formula & space group & system & functional & result & observed \\
\hline
AlPO4 & P3_1, no. 144 & - & r2SCAN meta-GGA & crystal density 2.18 g/cm³; ΔE vs. competing phases 10 meV/atom; cohesive energy 5.91 eV per atom & AlPO4 (berlinite, P3121): density 2.62 g/cm³ (298 K) \\
Cs3Mg2F7 & I4/mmm & - & HSE06 hybrid DFT & computed Eg 8.42 eV & - \\
CrNb3S6 & P6_322, no. 182 & - & r2SCAN+rVV10 & highest magnetic moment on any atom 2.78 μB; magnetization 0.20 T; absolute DOS spin polarization at EF 89 %; E(lowest non-FM order) − E(FM) 17 meV per magnetic atom & net moment 0.29 μB/atom (give or take 0.1, with its helix polarised by a field, at a low temperature, by magnetometry, on a single crystal) \\
VCrB3 & Cmcm & no spin & r2SCAN meta-GGA & shear elastic modulus 250 GPa; Young's modulus (Y) 589 GPa & - \\